Simulation summary

Calculations on monoclinic P3AsS6 (P21/m) with rev-vdW-DF2 yield a density of 2.898 g/cm³, a mean distance to the nearest neighbour of 2.239 Å, a lattice constant a of 10.60 Å, a lattice constant b of 3.460 Å, a lattice constant c of 11.62 Å and a β of the conventional cell of 104.5 °.
With PBEsol, we obtain for orthorhombic ordered CsCaAs0.25P0.25Sb0.5 (Aem2) (at 3 gigapascals) a mean electron effective mass of 0.44 m_e.
With PET-OMat-S (machine-learned potential), we obtain for RbKCsP (P63mc) a volume of 43 Å³/atom.
Calculations on Mn2FePtNi4Pd4 (P1) with HSE06 yield a theoretical band gap of 0.0 eV.
Calculations on monoclinic CoPSe (P21/c) (under biaxial strain of +2.4% in the (100) plane, other dimensions fixed) with HSE06 (remark: doubtful: two programs disagree under PBEsol) yield an energy relative to the unstrained cell of 18.37 meV/atom.
With HSE12s, we obtain for tetragonal Al9NiRu2Ta4 (P4mm) a density of states within about 0.4 eV of the Fermi level of 0.460 states/eV per atom.
Calculations on Ru3Co (Pmm2) with LAK yield a density of states within about 0.2 eV of the Fermi level of 0.926 states/eV per atom, a mean Fermi velocity of 3.846 10⁵ m/s, a spin polarisation near the Fermi level of 2.78 % and a largest spin moment on one atom of 1.858 μB.
Calculations on W5Te8 (C2/m) with AM05 yield a density of states within about 0.4 eV of the Fermi level of 0.561 states/eV per atom.
Experimentally, unstrained InSb (zinc blende, F-43m) has a band gap of 0.17 eV (300 K, FTIR transmittance). Calculations on wurtzite InSb (P63mc) ([11-20]–[0001] shear strain: +1.12%) with PBEsol yield a theoretical band gap of 0.0 eV.
With HSE06, we obtain for tetragonal In2ZnSe4 (P-42m) a mean electron effective mass of 0.15 m_e.
With PET-OMAD-S (machine-learned potential), we obtain for trigonal ordered SbP1.5As0.5Ga (P3m1) a volume of 26 Å³/atom.
With HSE06, we obtain for RbKZnSe (F-43m) a lowest optical phonon at the zone centre (negative if imaginary) of 55.82 cm⁻¹.
With vdW-DF2, we obtain for tetragonal Li3SbO4 (I4/mmm) a bulk modulus of 76 GPa.
With PBEsol, we obtain for orthorhombic Ni2PdB (Cmcm) a lattice constant a of 2.955 Å, a lattice constant b of 8.249 Å, a lattice constant c of 6.658 Å, a density of 9.602 g/cm³ and a mean distance to the nearest neighbour of 2.086 Å.
With r2SCAN, we obtain for tetragonal CuAg3S2 (I41/a) a median energy of the optical transitions of 4.118 eV.
Calculations on orthorhombic Co2IrTa (Amm2) with MACE-MPA-0 (machine-learned potential) yield a volume of 13 Å³/atom.
Experiment gives unstrained SnSe (orthorhombic GeS type, Pnma) a band gap of 0.9 eV. Calculations on α-SnSe ([100]–[001] shear strain: +4.5%) with HSE06 yield a theoretical band gap of 1.1 eV.
With PBEsol, we obtain for orthorhombic ordered FeCo2Si1.5Ge0.5 (Pmm2) (under uniaxial strain of -1% in the [001] direction) a theoretical band gap of 0.0 eV.
With AM05, we obtain for tetragonal NiPtCoRu3 (P4mm) a formation energy of 0.1 eV/atom.
Calculations on tetragonal Ru2BaGeP (I4mm) with HSE06 yield a density of states within about 0.2 eV of the Fermi level of 0.325 states/eV per atom, a shear modulus (Hill average) of 58.29 GPa, a Young's modulus (Hill average) of 139.7 GPa, an elastic constant C11 of 208.8 GPa, an elastic constant C12 of 69.62 GPa and an elastic constant C13 of 39.87 GPa.
With r2SCAN, we obtain for tetragonal Ga2Ti3 (P4/mbm) a formation energy of -0.5 eV/atom.
Calculations on orthorhombic ordered In0.25Ga0.5Al0.25Sb (Aem2) with r2SCAN yield a volume of 31 Å³/atom.
Calculations on tetragonal ordered Mg0.4Hg0.6Te (I-4m2) with r²SCAN+rVV10 yield a theoretical band gap of 0.7 eV.
Calculations on hexagonal ordered Ti2Sn0.5Si0.5C (P-6m2) (uniaxially strained by +1% along [11-20], zero transverse strain) with HSE06 yield a density of states within about 0.2 eV of the Fermi level of 0.309 states/eV per atom, an energy relative to the unstrained cell of 1.388 meV/atom and a uniaxial stress, positive in tension of 3.239 GPa.